{"compound": "SrSbS4", "space_group": "P-1", "method": "TASK", "average electron effective mass [m0]": 0.44}
{"compound": "Mg2LuSbO6", "space_group": "C2/m", "method": "AM05", "average electron effective mass [m0]": 0.32}
{"compound": "CsCdCoH6 (cesium cadmium cobalt hydride)", "space_group": "P312", "system": "external pressure of 3 GPa", "method": "vdW-DF3-opt1", "average electron effective mass [m0]": 0.99}
{"compound": "ZnTe (zinc telluride)", "space_group": "R3m", "method": "DFT-LDA", "average electron effective mass [m0]": 0.09, "experimental value": "ZnTe (F-43m): electron mass 0.13 m_e"}
{"compound": "Pd3Ta2S8 (palladium tantalum sulfide)", "space_group": "P-3m1", "method": "HSE06+D3(BJ)", "average electron effective mass [m0]": 1.42}
{"compound": "LiNaAl2Se4", "space_group": "I-42m", "system": "on the lattice of LiAgAl2Se4", "method": "r2SCAN meta-GGA", "average electron effective mass [m0]": 0.24}
{"compound": "TaVO5", "space_group": "Pmc21", "system": "+3% biaxial strain in the (001) plane", "method": "LAK", "average electron effective mass [m0]": 1.68}
{"compound": "SrCaSn4O10 (strontium calcium tin oxide)", "space_group": "P1", "method": "r2SCAN meta-GGA", "average electron effective mass [m0]": 0.32}